Calculated properties

rhombohedral GeSi9 [R3m], Ga atom occupying a Ge lattice site, on 1 of 4 sublattice sites by DFT-PBEsol -> substitution energy 0.62 eV
cubic Au3Cd [Pm-3m], (111) face, 7.3 Å thick by PET-MAD-S 1.6 (machine-learned potential) -> surface energy 0.77 J/m²
α-tin monoxide [P4/nmm], two-dimensional structure, 3-layer slab by DFT (LDA) -> electron affinity 4.04 eV; vs measured: SnO (P4/nmm): electron affinity = 3.8 eV (printed film about 4 nm thick, UPS)
rock-salt RbF [Fm-3m], (001) surface, 16.8 Å film by DFT-PBEsol -> surface energy 0.16 J/m²
orthorhombic cadmium diphosphide [Pna2_1] by HSE06@PBE -> calculated smallest direct gap 2.386 eV; vs measured: CdP2 (P43212): band gap = 2.02 eV (single crystal, 293 K)
monoclinic La2ScInO6 [P2_1/c], (010) face, 11.7 Å thick by B3LYP -> ionization energy 6.74 eV
half-Heusler YNiBi, neutral antisite Ni on the Y sublattice, periodic cell with 24 atoms by DFT-PBEsol (remark: doubtful: the moment doesn't fit the electron count, so bands are partly filled on this k-mesh) -> net spin moment of the cell 1.593 μB, largest spin moment on one atom 0.807 μB
trigonal CsRbSnF6 [P3m1], (11-20) face, 6.2 Å thick by DFT-HSE06 -> electron affinity 1.94 eV
TlBiSeTe [R3m] by optB88-vdW -> calculated smallest direct gap 0.228 eV
trigonal Ge2Sc2Se5 [P-3m1] by DFT (LDA) (remark: doubtful: it includes the strain energy of another functional's geometry) -> formation energy -1.00 eV per atom
rhombohedral cesium hexafluorobismuthate [R-3], (11-20) face, 12.4 Å thick by DFT-PBE -> ionization energy 9.50 eV
Na3S2O [P3] by DFT-PBE (remark: doubtful: the cell is unstable against strain in DFT) -> shear modulus (Hill average) 10.94 GPa, Young's modulus (Hill average) 29.31 GPa, Poisson's ratio (Hill average) 0.339, longitudinal speed of sound in a polycrystal 4.653 km/s, transverse speed of sound in a polycrystal 2.296 km/s, elastic Debye temperature 283.3 K
orthorhombic HfTiSi4 [F222] by DFT-PBEsol -> density of states within about 0.2 eV of the Fermi level 0.344 states/eV per atom
rhombohedral CdSnF6 [R-3], neutral Sn vacancy, biaxial ε∥ = +1.2% on (0001), 32 atoms/cell by HSE06@PBE (remark: doubtful) -> calculated widest gap near the Fermi level 3.494 eV, net spin moment of the cell 4 μB
tetragonal Al2NP [P-4m2] by DFT-PBEsol (remark: doubtful: it includes the strain energy of another functional's geometry) -> formation energy -0.81 eV per atom
InTe [C2/m], (010) surface, 6.7 Å film by PBE+D3(BJ) (remark: doubtful: it includes the strain energy of another functional's geometry) -> surface energy 0.58 J/m²
GaN, (001) film, about 8 Å thick, with Ti for the outermost Ga by RPBE -> density of states within about 0.2 eV of the Fermi level 0.410 states/eV per atom
ZnTe [F-43m], (110) surface, 10.9 Å film by DFT-HSE06 -> ionization energy 5.73 eV; vs measured: ionisation energy = 5.76 eV ((110) face)
PbBr2 [P42/mnm], (100) surface, 17.6 Å film by DFT-PBE (remark: doubtful: it includes the strain energy of another functional's geometry) -> surface energy 0.10 J/m²
hexagonal ZrSiC2 [P6_3mc], (11-20) face, 6.6 Å thick by optB88-vdW -> electron affinity 2.72 eV
MgGeP2 [I-42d], Bi substituting for Ge, 1 in 8 by DFT-r2SCAN -> substitution energy 1.77 eV
rhombohedral In2GaAl2As5 [R3m], (11-20) face, 4.1 Å thick by DFT-PBEsol -> electron affinity 3.72 eV
trigonal SrCdZnAs2 [P3m1] by DFT-PBEsol -> lowest optical phonon at the zone centre (negative if imaginary) 57.37 cm⁻¹
monoclinic BiSbS3 [Cm], two-dimensional structure, 2-layer slab by PBE+D3(BJ) -> mean distance to the nearest neighbour 2.700 Å, height between the outermost atoms 15.71 Å, mean spacing of the layers 9.149 Å